First-principles data

Formula; Space group; Case; Method; ΔH_f [eV per atom]; observed
perovskite-type CeRh3B; -; -; r2SCAN+rVV10; -0.8; -
Nd3Pd5Sn5; C2/m; -; r2SCAN meta-GGA; -0.8; -
Ac1 In1 Pt2; #194; -; r2SCAN meta-GGA; -1.0; -
In3 O6 Sc1; #206; -; r2SCAN meta-GGA; -2.3; -
Li3 Pa1 Se4; #13; -; r2SCAN meta-GGA; -1.5; -
Mg3HgS4; I-42m; -; HSE06 hybrid DFT; -1.2; -
BaPd3Bi2; C2/m; -; r2SCAN meta-GGA; -0.6; -
calcium ferrite-type CaAl2O4; -; -; r2SCAN meta-GGA; -3.3; CaAl2O4 (P21/c): formation enthalpy = -2326.3 kJ/mol (298.15 K)
Cu2 Se4 Ti1 Zn1; #31; -; r2SCAN meta-GGA; -0.7; -
Pr1 Rh2 Zn4; #139; -; r2SCAN meta-GGA; -0.4; -
Cd1 Mg1 O2; #166; -; r2SCAN meta-GGA; -2.1; -
Na2 O4 Pd3; #71; -; r2SCAN meta-GGA; -1.0; -
rhombohedral LaFeO3; -; -; HSE06 hybrid DFT; -2.7; LaFeO3 (Pnma): formation enthalpy = -1351 kJ/mol (compiled experimental thermochemistry)
Mn3 Ni12 Ta1; #229; -; r2SCAN meta-GGA; -0.2; -
Ca2 Ge2 Ni1; #12; -; GGA-PBEsol; -0.6; -
AuBe5-type ZrNi5; -; -; r2SCAN meta-GGA; -0.3; formation enthalpy = -209.9 kJ/mol (powder, calorimetry)
SrCuSb; P63/mmc; -; r2SCAN meta-GGA; -0.8; -
Heusler Ni2ZrIn; #225; -; r2SCAN meta-GGA; -0.4; -
Cl11 Cs1 Hg5; #12; -; r2SCAN+rVV10; -1.0; -
Ba2 Br2 Te1; #164; -; r2SCAN meta-GGA; -2.4; -
Ta4CoGe; P4/mcc; -; r2SCAN meta-GGA; -0.3; -
B1 La15 Ni20 O10 P20; #87; non-spin-polarized; r2SCAN meta-GGA; -1.7; -
Sr8Sb5Cl; I-4; -; r2SCAN+rVV10; -1.5; -
scheelite-type BaWO4; #88; -; r2SCAN meta-GGA; -2.9; formation enthalpy = -1703 kJ/mol, or -2.942 eV/atom (298 K)
Cs1 P1 Sr1; #62; -; r2SCAN meta-GGA; -0.9; -
PbCu2MgSe4; I-4; -; r2SCAN meta-GGA; -0.6; -
Ni3 O4; #65; -; r2SCAN+U+rVV10; -1.0; -
BaCu4S4; P-3m1; -; r2SCAN meta-GGA; -0.6; -
Bi3 Sb1 Te6; #11; -; HSE06+D3; -0.2; -
K1 Na1 O3 Ti1; #15; -; r2SCAN+rVV10; -2.7; -
Ag1 In1 Te3 Zn1; #8; -; r2SCAN meta-GGA; -0.4; -
Ca3 Ga2 Ge4 O14; #5; -; r2SCAN meta-GGA; -2.3; -